First-principles data

Calculations on cubic cesium calcium chloride with r2SCAN0 yield an atomic volume of 32 Å3/atom. Calculations on ordered TiRu₂Ge₀.₅Si₀.₅ (space group P4/mmm) with r2SCAN yield an atomic volume of 14 Å3/atom. Calculations on rubidium lithium molybdenum chloride (Rb₂LiMoCl₆) (space group P3̄m1) with r2SCAN+U+rVV10 yield an atomic volume of 26 Å3/atom. With r2SCAN, we obtain for YbLuGa4 (space group P-3m1) an atomic volume of 19 Å3/atom. Calculations on CuCN (cuprous cyanide) (space group P6₃mc) with HSE06 yield an atomic volume of 13 Å3/atom. With r2SCAN, we obtain for GaCrIrO6 (space group P42nm) an atomic volume of 10 Å3/atom. With r2SCAN, we obtain for intermetallic Y₆Ni₂Sn (space group Immm) an atomic volume of 26 Å3/atom. With r2SCAN+D4, we obtain for Si2OF6 (space group C2/m) an atomic volume of 14 Å3/atom. With r2SCAN+rVV10, we obtain for platinum thorium bromide (PtThBr) (space group P4/nmm) an atomic volume of 26 Å3/atom. As measured, TaBO4 (I41/amd) has a volume of 8.82 Å³/atom (diffraction). With PBE0, we obtain for TaBO₄ (tantalum borate) (space group I4₁/a) an atomic volume of 8 Å3/atom. Calculations on intermetallic BaHg₂Pb₂ (space group I4/mmm) with r2SCAN yield an atomic volume of 33 Å3/atom. With r2SCAN, we obtain for Ti3V3Si2B (space group P-62m) an atomic volume of 13 Å3/atom.